Relaxed structures from a DFT study of vanadium (V, which isn't a vacancy) on C's site in Si2CN4 (Aea2)

They can include metastable forms and reference structures, such as a clean host or a free molecule. Learned potentials proposed many of the starting structures, and made any amorphous part.

A periodic cell (C23N96Si48V, charge +2, atomic moments summing to 0.7 μB), relaxed in r2SCAN with forces of up to 0.20 eV/Å left:
168
Lattice="0 -13.9259 0 0 0 -14.5487 10.9346 -6.963 -7.2743" pbc="T T T"
N 10.248 -17.179 -21.084
N 8.821 -7.94 -19.883
Si 8.845 -9.734 -19.51
Si 7.63 -18.003 -19.382
Si 10.412 -16.787 -19.417
C 8.357 -6.856 -19.441
N 10.792 -15.159 -19.217
C 10.932 -13.976 -19.067
N 7.951 -5.789 -19.116
N 8.888 -17.102 -18.655
N 7.524 -10.435 -18.665
N 10.302 -10.126 -18.689
Si 8.728 -16.64 -16.992
Si 7.707 -10.956 -17.013
Si 4.899 -9.755 -16.961
Si 10.447 -9.719 -17.005
Si 6.008 -4.102 -16.962
C 8.233 -13.796 -16.874
N 8.098 -12.598 -16.907
N 10.783 -8.075 -16.859
N 8.371 -14.996 -16.808
C 10.921 -20.809 -16.746
N 5.143 -8.101 -16.665
C 5.432 -6.929 -16.727
N 5.73 -5.759 -16.744
N 7.513 -17.604 -16.23
N 10.241 -16.992 -16.24
N 6.19 -10.657 -16.24
N 3.407 -10.245 -16.231
N 8.932 -10.038 -16.227
N 4.763 -3.185 -16.215
Si 7.69 -17.967 -14.555
Si 10.4 -16.635 -14.56
Si 0.453 -11.294 -14.572
Si 6.05 -11.096 -14.574
Si 2.292 -4.354 -14.558
Si 4.904 -16.737 -14.542
Si 3.197 -9.965 -14.549
Si 8.762 -9.678 -14.546
C 5.492 -13.925 -14.354
N 5.816 -12.762 -14.385
N 2.807 -5.954 -14.364
N 0.15 -1.544 -14.4
N 5.175 -15.087 -14.273
N 10.783 -15.018 -14.287
N 8.4 -8.05 -14.292
C 2.762 -7.162 -14.328
C 8.242 -6.855 -14.323
N 8.088 -5.661 -14.294
N 2.72 -8.366 -14.238
N 6.167 -17.654 -13.809
N 8.886 -16.981 -13.8
N 2.004 -11.014 -13.818
N 7.534 -10.641 -13.795
N 4.744 -10.246 -13.822
N 10.267 -10.038 -13.776
N 0.747 -4.155 -13.773
N 3.416 -3.285 -13.798
Si 4.9 -9.792 -12.172
Si 8.733 -16.65 -12.116
Si 2.179 -11.218 -12.103
Si 7.704 -10.994 -12.112
Si 10.453 -9.709 -12.095
Si 0.568 -4.269 -12.056
Si 6.005 -4.13 -12.15
Si 3.255 -2.886 -12.133
N 5.21 -8.138 -11.988
C 5.447 -6.955 -11.971
N 2.843 -15.196 -11.902
C 8.264 -13.813 -11.856
N 5.691 -5.774 -11.899
N 8.385 -15.016 -11.814
C 2.686 -14.006 -11.835
N 8.153 -12.608 -11.834
N 10.918 -8.122 -11.767
N 2.524 -12.816 -11.696
N 0.13 -5.829 -11.58
N 7.513 -17.658 -11.391
N 10.239 -17.078 -11.377
N 0.669 -10.79 -11.371
N 6.166 -10.678 -11.393
N 3.399 -10.192 -11.411
N 4.781 -3.188 -11.384
N 8.896 -9.958 -11.336
N 2.078 -3.867 -11.349
Si 7.63 -18.068 -9.741
Si 10.412 -16.851 -9.686
Si 4.947 -16.702 -9.724
Si 0.505 -11.052 -9.674
Si 6.001 -11.045 -9.727
Si 3.249 -9.757 -9.746
Si 2.232 -4.128 -9.656
Si 8.841 -9.774 -9.629
N 2.904 -8.113 -9.566
N 7.923 -5.876 -9.602
N 5.341 -15.072 -9.504
C 5.521 -13.879 -9.51
N 5.715 -12.688 -9.461
C 2.748 -6.924 -9.454
N 10.754 -15.253 -9.283
N 0.1 -12.655 -9.318
C 8.361 -6.945 -9.333
N 2.6 -5.736 -9.287
N 6.152 -17.693 -8.951
N 2.03 -10.684 -8.961
N 7.5 -10.606 -8.955
N 10.281 -10.42 -8.964
N 4.763 -10.109 -8.977
N 3.442 -3.114 -8.953
N 8.9 -17.256 -8.942
N 8.864 -8.038 -8.94
N 0.71 -3.707 -8.947
Si 8.738 -16.799 -7.29
Si 7.644 -11.142 -7.319
Si 2.195 -11.031 -7.288
Si 10.534 -10.148 -7.298
Si 4.933 -9.742 -7.303
Si 0.538 -4.052 -7.268
Si 5.97 -4.098 -7.266
Si 3.28 -2.73 -7.284
C 8.161 -13.979 -7.151
N 7.937 -12.795 -7.185
N 10.578 -19.803 -7.135
N 8.378 -15.163 -7.078
N 5.346 -8.117 -7.059
V 9.834 -7.417 -7.132
C 5.443 -6.916 -7.059
N 2.905 -15.036 -7.03
C 2.736 -13.843 -7.047
N 2.567 -12.651 -7.003
C -0.001 -6.86 -7.032
N 0.148 -5.666 -6.988
N 5.574 -5.718 -6.999
N 8.967 -10.308 -6.569
N 7.509 -17.738 -6.518
N 0.679 -10.658 -6.55
N 6.17 -10.695 -6.541
N 3.425 -10.075 -6.538
N 2.063 -3.701 -6.541
N 4.794 -3.085 -6.518
Si 0.518 -11.056 -4.889
Si 6.033 -10.992 -4.85
Si 3.249 -9.741 -4.856
Si 2.236 -4.105 -4.884
Si 4.924 -16.639 -4.834
N 0.13 -12.685 -4.661
N 2.672 -5.719 -4.656
N 5.268 -14.997 -4.571
C 0.057 -13.884 -4.613
C 5.549 -13.822 -4.586
N 2.851 -8.122 -4.581
C 2.758 -6.921 -4.646
N 5.848 -12.65 -4.546
N 6.139 -17.633 -4.089
N 2.034 -10.731 -4.127
N 4.768 -10.093 -4.103
N 0.702 -3.809 -4.131
N 3.417 -3.122 -4.094
Si 2.2 -11.185 -2.476
Si 0.604 -4.315 -2.497
Si 3.237 -2.862 -2.401
N 2.6 -12.811 -2.306
N 0.338 -5.964 -2.341
C 2.699 -14.006 -2.204
C 0.075 -7.128 -2.204
N 2.8 -15.198 -2.051
N 0.68 -10.902 -1.696
N 2.079 -3.928 -1.678

A periodic cell (C23N96Si48V, charge -4, atomic moments summing to 0.7 μB), relaxed in r2SCAN:
168
Lattice="0 -13.9259 0 0 0 -14.5487 10.9346 -6.963 -7.2743" pbc="T T T"
N 10.24 -16.946 -21.092
Si 7.659 -18.087 -19.403
Si 10.404 -16.741 -19.406
Si 8.778 -9.787 -19.432
C 8.213 -6.975 -19.179
N 8.383 -8.168 -19.147
N 8.001 -5.789 -19.125
N 10.71 -15.119 -19.016
C 10.928 -13.936 -18.991
N 8.877 -17.125 -18.654
N 7.533 -10.733 -18.659
N 10.264 -10.183 -18.655
Si 8.731 -16.771 -16.981
Si 7.685 -11.112 -16.991
Si 4.939 -9.808 -16.971
Si 10.424 -9.792 -16.994
Si 5.971 -4.145 -16.973
C 8.217 -13.941 -16.757
C 5.522 -6.99 -16.764
N 8.37 -15.136 -16.708
N 8.074 -12.743 -16.745
N 5.398 -8.189 -16.745
N 10.767 -8.163 -16.716
N 5.67 -5.794 -16.73
N 7.503 -17.72 -16.228
N 10.242 -17.134 -16.225
N 6.176 -10.772 -16.23
N 8.907 -10.155 -16.23
N 3.435 -10.114 -16.241
N 4.769 -3.201 -16.229
C 2.435 -13.927 -16.018
Si 7.637 -18.072 -14.551
Si 4.89 -16.753 -14.562
Si 10.393 -16.769 -14.554
Si 6.009 -11.149 -14.553
Si 3.291 -9.771 -14.563
Si 8.742 -9.795 -14.556
Si 2.212 -4.163 -14.563
Si 0.525 -11.073 -14.539
C 2.944 -6.931 -14.371
N 2.794 -5.74 -14.386
N 5.396 -15.163 -14.282
N 10.758 -15.128 -14.307
C 5.512 -13.967 -14.317
C 10.933 -13.934 -14.327
N 5.724 -12.778 -14.29
N 8.371 -8.164 -14.301
N 3.152 -8.112 -14.302
C 8.204 -6.969 -14.328
N 8.042 -5.775 -14.297
V 1.253 -13.973 -14.242
N 0.128 -12.614 -14.196
N 0.258 -1.476 -14.186
N 6.127 -17.737 -13.806
N 8.873 -17.114 -13.806
N 7.529 -10.757 -13.801
N 2.025 -10.572 -13.791
N 4.801 -10.191 -13.804
N 10.254 -10.148 -13.799
N 0.652 -4.113 -13.815
N 3.398 -3.175 -13.802
C 2.472 -13.911 -12.479
Si 2.215 -11.188 -12.174
Si 8.716 -16.762 -12.125
Si 7.669 -11.103 -12.119
Si 4.916 -9.807 -12.134
Si 10.406 -9.785 -12.117
Si 0.568 -4.21 -12.113
Si 5.948 -4.135 -12.127
Si 3.204 -2.653 -12.145
N 8.348 -15.125 -11.89
C 8.196 -13.93 -11.901
N 2.667 -12.734 -11.86
N 8.055 -12.732 -11.857
N 5.352 -8.178 -11.882
N 10.762 -8.157 -11.878
C 5.476 -6.978 -11.901
C 10.929 -6.963 -11.893
N 5.618 -5.779 -11.858
N 2.905 -15.01 -11.843
N 0.201 -5.79 -11.596
N 7.485 -17.713 -11.382
N 10.228 -17.112 -11.38
N 6.155 -10.755 -11.373
N 0.691 -10.725 -11.383
N 3.408 -10.112 -11.384
N 8.887 -10.137 -11.374
N 2.063 -3.775 -11.379
N 4.751 -3.16 -11.389
Si 7.647 -18.075 -9.702
Si 10.397 -16.753 -9.693
Si 4.914 -16.72 -9.729
Si 0.547 -11.118 -9.737
Si 5.988 -11.108 -9.699
Si 3.254 -9.784 -9.724
Si 8.752 -9.794 -9.681
Si 2.219 -4.126 -9.72
N 10.64 -15.094 -9.487
C 10.886 -13.916 -9.518
C 8.198 -6.972 -9.471
N 7.994 -5.784 -9.471
C 0.013 -0.007 -9.481
N 5.34 -15.119 -9.392
C 5.469 -13.923 -9.448
N 0.159 -12.739 -9.421
N 5.642 -12.73 -9.405
N 8.366 -8.164 -9.441
N 2.903 -8.147 -9.413
C 2.752 -6.95 -9.448
N 2.607 -5.753 -9.407
N 6.13 -17.706 -8.956
N 8.866 -17.118 -8.959
N 7.499 -10.738 -8.954
N 2.032 -10.72 -8.938
N 10.228 -10.215 -8.946
N 4.767 -10.14 -8.948
N 0.704 -3.783 -8.941
N 3.424 -3.171 -8.936
Si 8.722 -16.738 -7.282
Si 2.194 -11.093 -7.272
Si 7.68 -11.098 -7.282
Si 4.925 -9.78 -7.274
Si 0.549 -4.143 -7.27
Si 5.988 -4.125 -7.277
Si 3.267 -2.812 -7.269
Si 10.505 -9.855 -7.248
N 8.185 -15.137 -7.083
C 8.111 -13.936 -7.085
N 2.885 -15.111 -7.006
C 2.729 -13.916 -7.043
N 2.571 -12.722 -7.018
N 8.016 -12.735 -7.031
N 5.288 -8.146 -7.02
C 5.447 -6.951 -7.049
N 0.17 -5.777 -7.015
N 5.598 -5.756 -7.019
N 7.507 -17.725 -6.529
N 0.683 -10.744 -6.511
N 6.159 -10.729 -6.531
N 8.911 -10.176 -6.539
N 3.416 -10.137 -6.51
N 2.054 -3.78 -6.51
N 4.773 -3.168 -6.509
Si 6.016 -11.093 -4.854
Si 4.92 -16.725 -4.823
Si 0.544 -11.104 -4.822
Si 3.253 -9.8 -4.817
Si 2.228 -4.107 -4.816
N 5.382 -15.113 -4.626
C 5.504 -13.916 -4.629
N 0.129 -12.73 -4.613
N 5.671 -12.722 -4.608
N 2.911 -8.147 -4.589
C 2.758 -6.949 -4.611
N 2.61 -5.751 -4.59
N 6.141 -17.718 -4.103
N 2.044 -10.756 -4.076
N 4.793 -10.138 -4.109
N 0.688 -3.787 -4.111
N 3.408 -3.112 -4.073
Si 2.216 -11.218 -2.357
Si 0.551 -4.136 -2.422
Si 3.227 -2.644 -2.352
N 0.182 -5.774 -2.233
N 2.623 -12.762 -2.094
N 2.988 -15.024 -1.993
N 0.7 -10.656 -1.679
N 2.047 -3.791 -1.689

A periodic cell (C11N48Si24V, charge +2, net moment 1 μB), relaxed in HSE06:
84
Lattice="10.9346 0 0 5.4673 -6.963 -7.2743 5.4673 6.963 -7.2743" pbc="T T T"
C 16.363 0.038 -14.307
N 19.721 -0.957 -12.611
C 19.271 0.127 -12.161
N 13.812 -1.15 -11.864
N 18.897 1.199 -11.86
C 13.709 0.045 -11.814
N 13.61 1.242 -11.709
Si 7.697 -4.095 -9.729
Si 13.098 -4.101 -9.691
Si 15.874 -2.865 -9.68
Si 10.389 -2.756 -9.682
Si 16.987 2.729 -9.73
Si 11.449 2.877 -9.679
Si 8.705 4.187 -9.674
N 16.758 1.077 -9.558
Si 14.26 4.176 -9.615
N 10.661 -1.106 -9.467
C 16.469 -0.083 -9.481
N 16.201 -1.245 -9.364
C 10.918 0.068 -9.44
N 11.162 1.24 -9.376
N 17.103 -3.843 -8.943
N 11.615 -3.716 -8.924
N 14.373 -3.276 -8.919
N 8.893 -3.169 -8.92
N 7.521 3.164 -8.93
N 12.948 3.328 -8.927
N 15.714 3.568 -8.941
N 10.226 3.838 -8.937
Si 5.964 -4.211 -7.271
Si 14.193 -2.829 -7.269
Si 7.761 2.718 -7.272
Si 13.102 2.798 -7.296
Si 15.951 3.786 -7.283
Si 10.386 4.187 -7.261
Si 11.421 -4.103 -7.248
Si 8.675 -2.862 -7.242
N 13.448 1.161 -7.16
N 16.137 -5.852 -7.096
C 13.649 -0.02 -7.119
N 8.273 1.123 -7.098
N 5.469 5.504 -7.118
V 15.228 6.567 -7.107
N 11.091 -5.741 -7.039
N 13.848 -1.2 -7.043
C 8.231 -0.076 -7.039
N 10.736 5.815 -6.976
N 8.193 -1.272 -6.932
N 7.488 -3.919 -6.503
N 12.959 -3.775 -6.513
N 10.203 -3.151 -6.48
N 15.694 -3.237 -6.507
N 6.215 2.915 -6.489
N 11.634 3.238 -6.521
N 14.416 3.651 -6.54
N 8.882 3.785 -6.508
Si 14.28 4.205 -4.925
Si 7.678 -4.13 -4.783
Si 13.097 -4.045 -4.837
Si 4.933 -2.82 -4.838
Si 10.379 -2.714 -4.822
Si 6.007 2.758 -4.782
Si 11.494 2.912 -4.846
Si 8.723 4.179 -4.841
N 5.302 -1.187 -4.635
N 10.773 -1.089 -4.587
C 11.035 0.085 -4.6
N 11.308 1.254 -4.556
C 5.451 -0.004 -4.53
N 5.604 1.178 -4.365
N 6.142 -3.78 -4.083
N 11.596 -3.728 -4.093
N 3.414 -3.167 -4.081
N 7.517 3.19 -4.078
N 12.979 3.457 -4.09
N 4.808 3.841 -4.106
N 10.23 3.796 -4.087
N 8.844 -3.015 -4.047
N 2.634 1.231 -2.39
C 2.735 0.04 -2.295
N 2.836 -1.152 -2.167
N 7.912 1.126 -2.235
C 8.327 0.051 -2.005
N 8.826 -1.044 -1.619

A periodic cell (C11N48Si24V, charge +1), relaxed in HSE06 with forces of up to 0.22 eV/Å left:
84
Lattice="10.9346 0 0 5.4673 -6.963 -7.2743 5.4673 6.963 -7.2743" pbc="T T T"
C 16.36 0.034 -14.307
N 19.741 -0.955 -12.596
C 19.289 0.127 -12.163
N 13.824 -1.149 -11.865
C 13.709 0.045 -11.813
N 18.896 1.192 -11.843
N 13.606 1.241 -11.699
Si 7.686 -4.097 -9.726
Si 13.1 -4.113 -9.688
Si 15.876 -2.878 -9.671
Si 10.383 -2.762 -9.679
Si 16.976 2.734 -9.72
Si 11.453 2.881 -9.68
Si 8.702 4.181 -9.675
N 16.745 1.077 -9.553
Si 14.267 4.187 -9.613
N 10.663 -1.109 -9.457
C 16.467 -0.086 -9.484
N 16.207 -1.251 -9.375
C 10.915 0.066 -9.442
N 11.154 1.24 -9.386
N 17.096 -3.859 -8.941
N 11.612 -3.72 -8.922
N 14.368 -3.273 -8.916
N 8.887 -3.173 -8.916
N 7.522 3.155 -8.93
N 12.949 3.334 -8.928
N 15.714 3.578 -8.938
N 10.226 3.835 -8.935
Si 5.913 -4.276 -7.264
Si 14.201 -2.83 -7.258
Si 7.741 2.722 -7.265
Si 13.12 2.809 -7.294
Si 15.972 3.886 -7.277
Si 10.385 4.179 -7.258
Si 11.424 -4.105 -7.247
Si 8.654 -2.879 -7.235
N 13.43 1.16 -7.179
N 16.039 -5.821 -7.13
C 13.624 -0.021 -7.131
N 8.262 1.121 -7.092
N 5.613 5.507 -7.119
V 15.339 6.593 -7.119
N 11.085 -5.745 -7.042
N 13.808 -1.204 -7.049
C 8.224 -0.078 -7.036
N 10.729 5.811 -6.975
N 8.193 -1.276 -6.934
N 7.47 -3.934 -6.506
N 12.958 -3.778 -6.507
N 10.195 -3.162 -6.482
N 15.713 -3.178 -6.51
N 6.196 2.908 -6.494
N 11.639 3.238 -6.521
N 14.422 3.651 -6.536
N 8.882 3.775 -6.503
Si 14.28 4.218 -4.933
Si 7.673 -4.131 -4.792
Si 13.102 -4.066 -4.833
Si 4.933 -2.807 -4.844
Si 10.378 -2.726 -4.823
Si 6 2.766 -4.792
Si 11.5 2.913 -4.844
Si 8.72 4.176 -4.837
N 5.298 -1.179 -4.575
N 10.781 -1.096 -4.606
C 11.039 0.079 -4.611
N 11.308 1.249 -4.565
C 5.447 0.005 -4.497
N 5.6 1.189 -4.35
N 6.141 -3.775 -4.084
N 11.596 -3.735 -4.09
N 3.415 -3.17 -4.081
N 7.509 3.195 -4.076
N 12.979 3.461 -4.087
N 4.802 3.841 -4.101
N 10.227 3.786 -4.083
N 8.843 -3.019 -4.049
N 2.649 1.23 -2.403
C 2.737 0.037 -2.301
N 7.913 1.123 -2.253
N 2.834 -1.155 -2.179
C 8.343 0.051 -2.02
N 8.843 -1.043 -1.657

A periodic cell (C11N48Si24V, net moment 1 μB), relaxed in HSE06 with forces of up to 0.11 eV/Å left:
84
Lattice="10.9346 0 0 5.4673 -6.963 -7.2743 5.4673 6.963 -7.2743" pbc="T T T"
C 16.374 0.026 -14.325
V 10.624 -0.211 -13.277
N 19.83 -0.998 -12.195
C 19.224 0.065 -12.009
C 13.698 0.023 -11.855
N 13.862 -1.167 -11.835
N 18.752 1.138 -11.843
N 13.52 1.209 -11.809
Si 13.164 -4.164 -9.702
Si 7.696 -4.11 -9.718
Si 15.898 -2.862 -9.69
Si 10.436 -2.824 -9.715
Si 16.935 2.784 -9.729
Si 11.437 2.852 -9.723
Si 14.2 4.126 -9.7
Si 8.702 4.157 -9.713
N 16.654 1.128 -9.554
N 10.806 -1.177 -9.531
C 16.473 -0.054 -9.516
C 10.925 0.018 -9.523
N 11.03 1.213 -9.509
N 16.313 -1.241 -9.442
N 11.649 -3.775 -8.952
N 8.919 -3.159 -8.956
N 14.376 -3.194 -8.953
N 7.499 3.178 -8.957
N 12.946 3.189 -8.968
N 15.675 3.64 -8.966
N 10.222 3.813 -8.958
N 17.107 -3.847 -8.944
Si 11.463 -4.129 -7.279
Si 8.736 -2.813 -7.278
Si 14.2 -2.803 -7.288
Si 7.714 2.779 -7.29
Si 13.122 2.809 -7.302
Si 15.938 3.992 -7.301
Si 10.391 4.171 -7.283
Si 5.976 -4.163 -7.233
N 13.676 -1.212 -7.056
C 8.296 -0.001 -7.083
C 13.578 -0.018 -7.09
N 8.289 1.198 -7.109
N 13.459 1.173 -7.078
N 11.034 -5.745 -7.02
N 8.318 -1.197 -7.014
N 5.579 5.531 -7.044
N 10.786 5.796 -7.021
N 5.48 -5.652 -6.649
N 15.735 -3.035 -6.562
N 14.383 3.71 -6.55
N 7.533 -3.791 -6.538
N 12.998 -3.818 -6.539
N 10.267 -3.13 -6.535
N 6.168 2.934 -6.541
N 11.623 3.21 -6.538
N 8.877 3.817 -6.527
Si 7.669 -4.129 -4.862
Si 13.093 -4.116 -4.862
Si 4.917 -2.807 -4.869
Si 10.385 -2.754 -4.857
Si 11.507 2.876 -4.857
Si 14.291 4.168 -4.912
Si 6.043 2.742 -4.841
Si 8.741 4.159 -4.846
N 10.717 -1.111 -4.61
C 11.005 0.054 -4.613
N 11.306 1.217 -4.573
N 5.174 -1.181 -4.503
C 5.45 -0.018 -4.495
N 5.715 1.148 -4.413
N 6.157 -3.742 -4.115
N 11.608 -3.725 -4.112
N 3.423 -3.251 -4.104
N 8.878 -3.143 -4.114
N 7.538 3.178 -4.101
N 12.987 3.395 -4.095
N 4.825 3.755 -4.121
N 10.25 3.769 -4.101
N 2.678 1.223 -2.355
N 2.839 -1.172 -2.259
C 2.747 0.024 -2.314
C 8.248 -0.015 -2.17
N 8.06 1.17 -2.174
N 8.428 -1.2 -2.114

A periodic cell (C11N48Si24V, charge -1), relaxed in HSE06 with forces of up to 0.11 eV/Å left:
84
Lattice="10.9346 0 0 5.4673 -6.963 -7.2743 5.4673 6.963 -7.2743" pbc="T T T"
C 16.444 -0.067 -14.314
V 11.406 0.142 -13.201
C 13.229 -0.2 -12.386
N 12.867 1.015 -12.002
N 14.057 -1.046 -11.931
C 19.133 -0.071 -11.851
N 19.061 1.132 -11.853
N 19.233 -1.264 -11.789
Si 13.177 -4.166 -9.719
Si 7.695 -4.143 -9.691
Si 10.441 -2.87 -9.699
Si 15.884 -2.798 -9.705
Si 11.447 2.803 -9.686
Si 8.723 4.141 -9.682
Si 14.189 4.083 -9.678
Si 16.91 2.838 -9.643
N 10.854 -1.226 -9.529
C 10.941 -0.028 -9.504
N 11.016 1.17 -9.461
N 16.183 -1.156 -9.427
C 16.339 0.03 -9.437
N 16.498 1.219 -9.382
N 17.149 -3.685 -8.955
N 11.663 -3.826 -8.934
N 8.933 -3.193 -8.931
N 14.391 -3.229 -8.935
N 12.964 3.12 -8.92
N 7.508 3.176 -8.933
N 10.235 3.763 -8.933
N 15.715 3.846 -8.891
Si 11.487 -4.21 -7.264
Si 6.062 -4.144 -7.3
Si 14.212 -2.901 -7.26
Si 8.779 -2.829 -7.253
Si 13.114 2.73 -7.251
Si 7.681 2.798 -7.261
Si 10.41 4.094 -7.256
N 5.874 -5.803 -7.227
Si 15.871 4.152 -7.16
C 8.312 0.001 -7.061
N 8.138 1.184 -7.053
N 11.078 -5.833 -7.019
N 13.788 -1.286 -6.987
N 8.505 -1.181 -7.024
C 13.631 -0.098 -7.037
N 13.463 1.088 -7.037
N 10.889 5.702 -7.019
N 13.001 -3.879 -6.504
N 7.537 -3.713 -6.485
N 10.282 -3.236 -6.503
N 15.725 -3.239 -6.511
N 6.15 3.044 -6.534
N 11.592 3.078 -6.508
N 14.325 3.678 -6.502
N 8.888 3.782 -6.526
N 5.265 5.62 -6.444
Si 8.753 4.248 -4.865
Si 7.598 -4.255 -4.842
Si 13.151 -4.203 -4.817
Si 10.388 -2.912 -4.817
Si 4.918 -2.814 -4.85
Si 6.042 2.797 -4.84
Si 11.444 2.754 -4.82
Si 14.199 4.077 -4.844
N 5.194 -1.16 -4.662
C 10.872 -0.071 -4.566
C 5.505 -0.004 -4.601
N 10.66 -1.255 -4.544
N 5.817 1.148 -4.495
N 11.076 1.113 -4.545
N 11.64 -3.83 -4.065
N 6.14 -3.721 -4.06
N 8.908 -3.398 -4.053
N 3.415 -3.203 -4.084
N 12.975 3.114 -4.098
N 7.524 3.272 -4.089
N 4.763 3.677 -4.074
N 10.252 3.77 -4.097
N 8.258 -1.247 -2.304
C 8.182 -0.047 -2.292
N 8.082 1.15 -2.26
N 2.897 -1.19 -2.166
C 2.745 0.001 -2.183
N 2.611 1.191 -2.166

A periodic cell (C11N48Si24V, charge -2, net moment 1 μB), relaxed in HSE06:
84
Lattice="10.9346 0 0 5.4673 -6.963 -7.2743 5.4673 6.963 -7.2743" pbc="T T T"
C 16.363 0.02 -14.349
V 10.314 -0.077 -13.321
C 19.495 0.191 -12.373
N 19.828 -1.062 -12.039
C 13.7 0.07 -11.86
N 13.874 -1.12 -11.825
N 18.642 0.983 -11.804
N 13.546 1.258 -11.823
Si 13.158 -4.154 -9.697
Si 7.678 -4.126 -9.694
Si 15.898 -2.862 -9.658
Si 10.422 -2.846 -9.71
Si 11.422 2.834 -9.722
Si 16.898 2.764 -9.705
Si 8.676 4.114 -9.726
Si 14.173 4.117 -9.69
N 11.039 1.182 -9.585
N 10.829 -1.209 -9.471
C 10.927 -0.014 -9.549
N 16.324 -1.248 -9.411
C 16.452 -0.055 -9.442
N 16.567 1.134 -9.395
N 15.638 3.642 -8.958
N 17.096 -3.852 -8.907
N 11.646 -3.793 -8.94
N 8.914 -3.178 -8.933
N 14.366 -3.193 -8.935
N 7.464 3.182 -8.939
N 12.921 3.173 -8.943
N 10.189 3.764 -8.942
Si 11.471 -4.141 -7.264
Si 8.776 -2.764 -7.271
Si 14.176 -2.835 -7.257
Si 13.088 2.795 -7.267
Si 7.658 2.85 -7.264
Si 15.843 4.084 -7.287
Si 10.371 4.164 -7.277
Si 5.996 -4.138 -7.174
N 16.244 5.656 -7.157
N 8.47 -1.114 -7.076
C 13.502 -0.053 -7.085
C 8.325 0.074 -7.075
N 13.338 1.133 -7.079
N 10.797 5.787 -7.071
N 10.977 -5.748 -7.05
N 13.634 -1.242 -7.049
N 8.206 1.265 -7.024
N 5.66 -5.58 -6.487
N 12.995 -3.862 -6.524
N 7.539 -3.647 -6.511
N 10.286 -3.13 -6.513
N 15.722 -3.001 -6.547
N 6.13 3.054 -6.526
N 11.579 3.196 -6.513
N 14.337 3.652 -6.5
N 8.852 3.865 -6.512
Si 7.649 -4.086 -4.865
Si 14.266 4.233 -4.867
Si 13.096 -4.327 -4.844
Si 4.865 -2.81 -4.847
Si 10.416 -2.795 -4.823
Si 6.024 2.765 -4.844
Si 11.482 2.872 -4.825
Si 8.726 4.202 -4.826
N 10.792 -1.153 -4.576
C 10.984 0.033 -4.588
N 11.18 1.218 -4.559
N 5.042 -1.155 -4.481
C 5.439 -0.024 -4.534
N 5.837 1.107 -4.53
N 11.601 -3.796 -4.092
N 6.16 -3.669 -4.085
N 3.394 -3.314 -4.098
N 8.878 -3.13 -4.104
N 7.518 3.219 -4.089
N 12.967 3.325 -4.072
N 4.783 3.662 -4.073
N 10.231 3.788 -4.075
N 2.851 -1.199 -2.259
C 2.735 -0.004 -2.286
N 2.647 1.195 -2.3
N 8.323 -1.21 -2.156
C 8.21 -0.018 -2.198
N 8.079 1.177 -2.211

A periodic cell (C11N48Si24V, charge -3), relaxed in HSE06 with forces of up to 0.25 eV/Å left:
84
Lattice="10.9346 0 0 5.4673 -6.963 -7.2743 5.4673 6.963 -7.2743" pbc="T T T"
V 12.191 -0.072 -14.33
C 16.426 -0.029 -14.317
C 13.313 0.002 -12.483
N 19.32 -1.175 -11.869
N 13.764 -1.107 -11.939
C 19.158 0.014 -11.891
N 13.526 1.169 -11.909
N 18.983 1.202 -11.853
Si 7.659 -4.227 -9.666
Si 13.14 -4.153 -9.714
Si 10.402 -2.846 -9.708
Si 15.839 -2.796 -9.715
Si 11.437 2.813 -9.71
Si 16.933 2.82 -9.699
Si 14.188 4.112 -9.699
Si 8.692 4.294 -9.638
N 10.809 -1.211 -9.488
C 10.954 -0.02 -9.494
C 16.366 0.011 -9.483
N 16.64 1.174 -9.477
N 16.117 -1.156 -9.416
N 11.084 1.171 -9.431
N 17.085 -3.686 -8.963
N 8.894 -3.178 -8.962
N 7.492 3.194 -8.952
N 11.627 -3.803 -8.941
N 14.34 -3.197 -8.939
N 12.943 3.189 -8.937
N 15.672 3.701 -8.94
N 10.224 3.764 -8.947
Si 11.47 -4.169 -7.265
Si 5.985 -4.104 -7.285
Si 8.742 -2.818 -7.291
Si 14.184 -2.816 -7.271
Si 7.663 2.808 -7.288
Si 13.128 2.836 -7.265
Si 10.37 4.125 -7.282
Si 15.931 4.091 -7.259
N 8.535 -1.157 -7.06
N 13.721 -1.191 -7.061
C 8.331 0.02 -7.103
C 13.622 0.004 -7.067
N 8.163 1.202 -7.102
N 11.143 -5.806 -7.015
N 5.677 -5.703 -7.025
N 13.512 1.198 -7.026
N 5.721 5.546 -7.029
N 10.807 5.747 -7.019
N 12.975 -3.787 -6.508
N 7.48 -3.637 -6.516
N 10.245 -3.218 -6.52
N 15.69 -3.104 -6.517
N 6.116 2.945 -6.527
N 11.607 3.174 -6.517
N 8.868 3.772 -6.53
N 14.359 3.789 -6.523
Si 7.654 -4.214 -4.881
Si 8.663 4.28 -4.869
Si 13.145 -4.118 -4.82
Si 4.913 -2.811 -4.831
Si 10.373 -2.829 -4.846
Si 6.006 2.771 -4.829
Si 11.434 2.846 -4.83
Si 14.191 4.134 -4.843
N 5.33 -1.188 -4.598
N 10.759 -1.184 -4.634
C 10.91 0.008 -4.629
N 11.048 1.2 -4.598
C 5.486 -0.008 -4.515
N 5.677 1.17 -4.394
N 6.133 -3.779 -4.098
N 11.613 -3.771 -4.1
N 8.862 -3.174 -4.103
N 3.393 -3.124 -4.068
N 7.509 3.193 -4.1
N 12.956 3.19 -4.09
N 4.773 3.755 -4.108
N 10.206 3.823 -4.116
C 8.225 -0.014 -2.192
N 2.579 1.164 -2.163
N 8.052 1.173 -2.2
N 8.387 -1.202 -2.15
N 2.97 -1.099 -2.036
C 2.381 -0.005 -1.609
